Simulation summary

| formula | space group | case | functional | remark | magnetic moment [μB/atom] | measured |
|---|---|---|---|---|---|---|
| Ca3Fe2PbO9 | P-3m1 | on the lattice of Ba3Fe2PbO9 | DFT-LDA | - | 0.46 | - |
| cubic Sr<sub>2</sub>RuInO<sub>6</sub> | #225 | fixed Sr<sub>2</sub>RuAlO<sub>6</sub> cell | HSE06 hybrid DFT | - | 0.30 | - |
| hexagonal MnIn | #191 | under uniaxial strain of +2% in the [11-20] direction | HSE12 | - | 2.09 | - |
| tetragonal Cr<sub>2</sub>PtAu<sub>5</sub> | #139 | - | r²SCAN+rVV10 | - | 1.12 | - |
| tetragonal CeTeCl | #129 | - | r2SCAN meta-GGA | - | 0.33 | - |
| monoclinic Gd<sub>3</sub>Cu<sub>2</sub>AgO<sub>6</sub> | #12 | - | optB88-vdW+U | - | 1.75 | - |
| tetragonal FePt<sub>2</sub>Sb | #139 | - | DFT (PBEsol) | - | 0.73 | - |
| Ba2RuInO6 | Fm-3m | - | PBEsol+SOC | not the ground state | 0.30 | - |
| L12 Ni<sub>3</sub>Co | - | biaxially strained by +1.6% in the (001) plane | HSE06 hybrid DFT | doubtful: the cells may be in different spin or electronic states, so their differences needn't come from the stated change | 1.20 | unstrained Ni3Co (Fm-3m): saturation moment per atom = 0.9 μB (extrapolated to 0 K and infinite field, magnetic induction) |
| NbNiCo4 | F-43m | on the lattice of NbIrCo4 | DFT-LDA | - | 0.70 | - |
| monoclinic Co<sub>5</sub>Ir | #12 | - | PBEsol+SOC | - | 1.33 | - |
| tetragonal SrMnGe | #129 | under uniaxial strain of +2% in the [001] direction | OFR2 | - | 0.78 | - |
| trigonal WV<sub>3</sub>S<sub>6</sub>Te<sub>2</sub> | #156 | - | MS0 | - | 0.25 | - |
| rhombohedral CsOsF<sub>6</sub> | #148 | +3% [1-100] uniaxial strain, lateral dimensions fixed | r2SCAN meta-GGA | - | 0.38 | - |
| CsNdS2 | P63/mmc | +1.5% biaxial strain in the (0001) plane | HSE06 hybrid DFT | - | 0.75 | - |
| tetragonal HfCo<sub>2</sub>Al | #139 | - | HSE06 hybrid DFT | - | 0.67 | HfCo2Al (Fm-3m): saturation moment per atom = 0.205 μB |
| orthorhombic Mn<sub>2</sub>AlIn<sub>3</sub> | #69 | - | HSE06 hybrid DFT | - | 1.25 | - |
| tetragonal FeP | #109 | - | HSEsol | - | 0.84 | - |
| Heusler Co<sub>2</sub>FeSn | #225 | - | r²SCAN+rVV10 | - | 1.50 | Co2FeSn (Fm-3m): saturation moment per atom = 1.295 μB (film, 5 K, magnetometry) |
| tetragonal AgNi<sub>2</sub>Co<sub>3</sub> | #123 | - | DFT (PBEsol) | - | 1.07 | - |
| monoclinic Ba<sub>2</sub>SrNiO<sub>4</sub> | #15 | - | r²SCAN+rVV10 | - | 0.25 | - |
| trigonal MoSi<sub>5</sub>Sn<sub>6</sub> | #156 | - | HSE06 hybrid DFT | - | 0.17 | - |
| trigonal CrTiSi<sub>3</sub>C<sub>5</sub> | #156 | biaxially strained by -1% in the (0001) plane | r²SCAN+SOC | - | 0.20 | - |
| NiO | R-3m | -1% uniaxial strain along [1-100] | mBEEF | - | 0.00 | - |
| hexagonal TiWS<sub>2</sub>Te<sub>2</sub> | #187 | under uniaxial strain of +1% in the [11-20] direction | HSEsol | doubtful: the cells may be in different spin or electronic states, so their differences needn't come from the stated change | 0.00 | - |
| tetragonal LiCo<sub>2</sub>GaO<sub>4</sub> | #121 | - | HSE06 hybrid DFT | - | 0.00 | - |
| TaNbCo10 | C2/m | - | rVV10 | - | 0.81 | - |
| Fe2AlB2 | Cmmm | - | DFT-LDA | - | 0.55 | saturation moment per atom = 0.5 μB (orthorhombic AlFe2B2 type, powder, SQUID magnetometry) |
| tetragonal CrRh<sub>4</sub> | #87 | - | DFT-LDA | - | 0.19 | - |
| L12 Fe<sub>3</sub>Ga | - | under +1.5% shear between [001] and [110] | DFT-LDA | - | 1.74 | - |
| trigonal CrW<sub>2</sub>Ni<sub>9</sub> | #164 | - | DFT (PBEsol) | - | 0.45 | - |
| tetragonal MnSnAl | #131 | fixed MnGaAl cell | PBEsol+SOC | - | 0.42 | - |